[MACE-MPA-0 (machine-learned potential)] cubic Au4PbBi in F-43m, cubic, -1.6% biaxial strain in the (001) plane: volume = 22.3 Å³ per atom
[GFN1-xTB (tight binding)] trigonal Bi2Se in P-3m1, trigonal, -0.5% biaxial strain in the (0001) plane (remark: doubtful: it relaxed to a cell whose proportions differ from the given one's by over 8%): volume = 28.4 Å³ per atom
[DFT (PBEsol)] In2GaSb3 in P3m1: volume = 32.6 Å³ per atom
[r2SCAN+SOC] BaSrHfSnO6 in Pmmm, +0.8% uniaxial strain along [010]: volume = 14.0 Å³ per atom
[r2SCAN+D3(BJ)-ATM] hexagonal Th5Sb3 in P6_3/mcm, hexagonal: volume = 30.4 Å³ per atom
[GFN1-xTB (tight binding)] W2SSe3 in P-3m1, at 0.5 GPa: volume = 18.2 Å³ per atom
[DFT (PBE)] orthorhombic Hf3NbO8 in Amm2, orthorhombic: volume = 11.3 Å³ per atom
[AM05] tetragonal Pb2HfSnO6 in I4mm, tetragonal: volume = 14.1 Å³ per atom
[DFT-LDA] orthorhombic zinc silicon nitride (ZnSiN2) in Ima2, orthorhombic: volume = 11.6 Å³ per atom
[DFT (PBEsol)] tetragonal Li2CdSiSe4 in I-4, tetragonal, +1.2% biaxial strain in the (001) plane: volume = 24.2 Å³ per atom
[PET-MAD-S 1.6 (machine-learned potential)] cubic ZrPtGe in F-43m, cubic, at 4 GPa: volume = 19.1 Å³ per atom [measured: ZrPtGe (Pnma) at ambient pressure: volume = 16.91 Å³/atom (295 K, diffraction)]
[DFT (PBEsol)] YHg in Pm-3m: volume = 24.6 Å³ per atom [measured: volume = 24.96 Å³/atom (diffraction)]
[DFT-LDA] monoclinic Pt4B3 in C2/c, monoclinic: volume = 11.5 Å³ per atom
[DFT (PBEsol)] AlB2 in P6/mmm: volume = 8.5 Å³ per atom
[DFT (PBE)] tetragonal potassium hexachlorostannate in P4/mnc, tetragonal, +3% uniaxial strain along [001]: volume = 30.4 Å³ per atom [measured: unstrained K2SnCl6 (P4/mnc): volume = 27.61 Å³/atom (diffraction)]
[PBE+U] monoclinic Li2AgVF6 in P2_1/c, monoclinic: volume = 12.5 Å³ per atom
[r2SCAN meta-GGA] beta-cobalt: volume = 10.9 Å³ per atom [measured: volume = 11.17 Å³/atom (diffraction)]
[DFT (PBEsol)] monoclinic Pt2Pd2SiGe3 in Pm, monoclinic: volume = 15.7 Å³ per atom
[r2SCAN meta-GGA] Cu2PbGeS4 in I-4, -1.2% biaxial strain in the (001) plane: volume = 21.6 Å³ per atom
[rigid-ion Morse (force field)] orthorhombic Ca2ZrSnO6 in Pmm2, orthorhombic: volume = 13.6 Å³ per atom
[DFT (PBE)] reidite (ZrSiO4) in I41/a, +1% biaxial strain in the (001) plane: volume = 10.2 Å³ per atom [measured: unstrained ZrSiO4 (I41/a): volume = 9.81 Å³/atom (diffraction)]
[DFT (PBE)] SnSi3C4 in P3m1, +1.5% biaxial strain in the (0001) plane: volume = 12.2 Å³ per atom
[DFT (PBE)] orthorhombic CuCo2Ge2 in Pmma, orthorhombic, +1.6% biaxial strain in the (100) plane: volume = 13.2 Å³ per atom
[DFT-LDA] tetragonal ordered W0.75Mo0.25O3 in P4/mmm, tetragonal, at 9 GPa: volume = 13.1 Å³ per atom
[CHGNet 0.3.0 (machine-learned potential)] orthorhombic lanthanum ferrite (LaFeO3) in Imma, orthorhombic: volume = 12.5 Å³ per atom [measured: LaFeO3 (Pnma): volume = 12.10 Å³/atom (50 K, diffraction)]
[r2SCAN meta-GGA] B2 AlCo in Pm-3m: volume = 11.2 Å³ per atom
[PET-OMat-S (machine-learned potential)] L12 AuCu3: volume = 13.4 Å³ per atom [measured: volume = 13.08 Å³/atom (diffraction)]
[DFT (PBEsol)] Co3NiSi8 in C2/m, -1.2% uniaxial strain along [001]: volume = 12.5 Å³ per atom
[DFT (PBE)] hR3-calcium disilicide, +2.4% biaxial strain in the (0001) plane: volume = 23.4 Å³ per atom [measured: unstrained CaSi2 (P-3m1): volume = 22.25 Å³/atom (diffraction)]
[r2SCAN meta-GGA] Mg3ZnO4 in Pm-3m, +2% biaxial strain in the (001) plane: volume = 9.6 Å³ per atom
[rev-vdW-DF2] δ-tantalum nitride in Fm-3m, cubic: volume = 10.7 Å³ per atom [measured: TaN (P6/mmm): volume = 11.31 Å³/atom (diffraction)]
[PET-MAD-S 1.6 (machine-learned potential)] trigonal Sc3Ga5BAl3N12 in P31m, trigonal, -3% biaxial strain in the (10-10) plane: volume = 10.9 Å³ per atom